Calculated properties

PBEsol gives a (001) slab of Li9Bi2Sb [Immm] (7.0 Å thick film) a VBM depth below vacuum of 4.11 eV.
HSE06 predicts that an Al_Pt center (next to 6 Se) in PtSSe [P3m1] (on 1 of 8 sublattice sites) has a calculated largest gap near EF of 0.328 eV and a calculated gap between the highest occupied and lowest unoccupied levels of 0.000 eV.
PBEsol predicts that a (11-20) slab of CrHf2CN2 [P3m1] (7.9 Å thick film) has a ⟨dNN⟩ of 2.046 Å, a vertical distance between the film's topmost and bottommost nuclei of 6.270 Å and a minimum atomic pair distance r_min of 1.839 Å.
r2SCAN predicts that SrAlSnH [P3m1] has a calculated electronic band gap of 0.86 eV.
PBEsol predicts that ullmannite-type PdSbSe has an average volume per atom of 21.0 Å³ per atom. When PdSbSe (P213) is measured, the volume is 21.02 Å³/atom (diffraction).
r²SCAN+D3(BJ) gives a (110) slab of LaSO [Cmce] (5.4 Å thick film) a surface energy γ of 1.13 J/m2.
PBE gives a (100) slab of GaIn2NAs2 [I-4m2] (8.0 Å thick film) a surface energy γ of 0.49 J/m2.
r2SCAN predicts that ordered Cd0.75Hg0.25S0.25Te0.5Se0.25 [Cm] has an electron effective mass m* of 0.06 m₀.
PBE+D3(BJ) predicts that the (0001) surface of CaMg2Sb2 [P-3m1] (14.9 Å film) has a calculated minimum vertical band gap of 1.671 eV.
PBE gives a Ga_Sn center (3-fold site) in Sn4As3 [R-3m] (on 1 of 16 sublattice sites) a substitution energy of 0.12 eV.
PBEsol predicts that a (10-10) slab of CuO [P63mc] (5.3 Å thick film) has a work function of 5.68 eV. When CuO (C2/c) is measured, the work function is 5.34 eV (photoelectric threshold of semiconductor, surface possibly not fully clean).
HSEsol predicts that Si3GeSn2 [I-4m2] has a calculated electronic band gap of 0.80 eV.
LDA predicts that a v_Al^0 center in LiAlSe2 [R-3m] (supercell size: 28 atoms, reference: pure elements) has a formation energy of 4.58 eV.
rev-vdW-DF2 predicts that a 2D sheet of 1T-TaS2 (4 layers thick) has a work function of 5.31 eV. As measured, TaS2 (P-3m1) has a work function of 5.2 eV.
PBE predicts that a (010) slab of ordered W0.5Mo0.5Si2 [Pmmn] (11.8 Å thick film) has a ⟨dNN⟩ of 2.564 Å, a vertical distance between the film's topmost and bottommost nuclei of 10.29 Å and a minimum atomic pair distance r_min of 2.524 Å.
r2SCAN gives a Sb_Sn center in Cd2Sn2GeO8 [P-1] (on 1 of 4 sublattice sites) an a-axis lattice constant of 3.139 Å, a unit-cell edge length b of 7.368 Å, a lattice constant c of 8.229 Å, a ⟨d⟩ from the doped site to its 6 NNs of 2.024 Å and a relative change in volume per atom of 1.354 %.